Calculated properties

At the GGA-PBEsol level, indium aluminum antimonide (InAl2Sb3) (P3m1, no. 156) shows a volume per atom of 31.0 Å³ per atom.

According to GGA-PBEsol, molybdenum nickel phosphide (MoNiP2) (P-3m1, no. 164) (+1.6% biaxial strain in the (0001) plane) has a volume per atom of 13.4 Å³ per atom.

At the PBE+D3(BJ) level, BiInSb2Te6 (Cm, no. 8) (+1% uniaxial strain along [010]) shows a volume per atom of 31.8 Å³ per atom.

According to MACE-MPA-0 (machine-learned potential), AlGaB2N4 (P-42m, no. 111) has a volume per atom of 8.3 Å³ per atom.

According to SevenNet-0 (machine-learned potential), Co2GeSi (P21, no. 4) has a volume per atom of 11.7 Å³ per atom.

At the PBE+D3 level, tin germanide (SnGe9) (Imm2, no. 44) shows a volume per atom of 25.1 Å³ per atom.

At the r2SCAN+rVV10 level, alpha-Cr (remark: doubtful) shows a volume per atom of 11.2 Å³ per atom. Experiment gives it a volume of 11.99 Å³/atom (diffraction).

According to vdW-DF-cx, the Li-Ag-Cd compound LiAg2Cd (Fm-3m, no. 225) has a volume per atom of 17.1 Å³ per atom.